Calculations on SnBa (space group No. 63) with TPSS (remark: doubtful) yield a mean Fermi velocity of 3.100 10⁵ m/s.
With PET-OMat-S (machine-learned potential), we obtain for NiLiAsO<sub>4</sub> (space group No. 82) an elastic constant C11 of 56.60 GPa, an elastic constant C12 of 73.14 GPa, an elastic constant C13 of 43.49 GPa, an elastic constant C33 of 58.86 GPa and an elastic constant C44 of 31.78 GPa.
Calculations on strontium titanate (space group No. 194) with revPBE yield a computed band gap of 1.76 eV. Measurements on SrTiO3 (cubic perovskite) find a band gap of 3.25 eV (indirect).
With DFT (PBE), we obtain for ZnLi (space group No. 221) a formation energy of -0.15 eV per atom.
With DFT (PBE), we obtain for wurtzite beryllium telluride (remark: doubtful) a shear modulus (Hill average) of 39.25 GPa, a Young's modulus (Hill average) of 106.1 GPa, an elastic constant C11 of 172.9 GPa, an elastic constant C12 of 99.05 GPa, an elastic constant C13 of 79.66 GPa and an elastic constant C33 of 210.2 GPa.
With PBE+D3(BJ), we obtain for ordered GaTe<sub>0.25</sub>Se<sub>0.75</sub> (space group No. 156) a computed smallest direct gap of 0.507 eV.
With DFT (PBEsol), we obtain for Pd<sub>6</sub>AlBBi (space group No. 174) (-3.6% strain along [0001], no Poisson relaxation) a density of states within about 0.2 eV of the Fermi level of 0.315 states/eV per atom, an energy relative to the unstrained cell of 15.34 meV/atom and a uniaxial stress, positive in tension of -9.582 GPa.
Calculations on Ni<sub>2</sub>PdPtGe<sub>4</sub> (space group No. 6) (+1.5% (001) biaxial strain) with BLYP yield a computed band gap of 0.00 eV.
Calculations on tungsten trisulfide (space group No. 113) (at 0.5 GPa) with PBE+D3(BJ) yield a change in volume of -4.305 %.
With PW91, we obtain for Ni<sub>2</sub>IrFe (space group No. 25) (at 3 GPa) a magnetic moment of 0.98 μB per atom.
With r2SCAN meta-GGA, we obtain for WMoS2Se2 (space group Pm) (-1% biaxial strain in the (001) plane) a hole mass (harmonic mean over directions) of 0.837 m_e.
With HSE06@PBE, we obtain for ordered Sn<sub>0.75</sub>Si<sub>0.25</sub>O<sub>2</sub> (space group No. 71) a computed band gap of 3.34 eV.
Calculations on Ba2ZrTiO6 (space group Fm-3m) (+2% biaxial strain in the (001) plane) with r2SCAN meta-GGA yield a computed band gap of 2.65 eV. Experimentally, unstrained Ba2ZrTiO6 (alloy, Pm-3m) has a band gap of 3.3 eV (diffuse reflectance).
With DFT-LDA, we obtain for InS (space group I4/mcm) a formation energy of -0.50 eV per atom. As measured, InS (Pnnm) has a formation enthalpy of -138.1 kJ/mol (298.15 K).
Calculations on cuprite cuprous oxide with SevenNet-0+D3(BJ) (machine-learned potential) (remark: without LO-TO splitting) yield a highest zone-center phonon of 615 cm⁻¹. Experiment gives it a highest zone-centre phonon of 605 cm⁻¹ (cuprite, single crystal, infrared reflectance with Kramers-Kronig transformation).
With DFT (PBEsol), we obtain for Ni<sub>5</sub>Co<sub>4</sub>Fe<sub>3</sub> (space group No. 10) a volume of 10.6 Å³ per atom.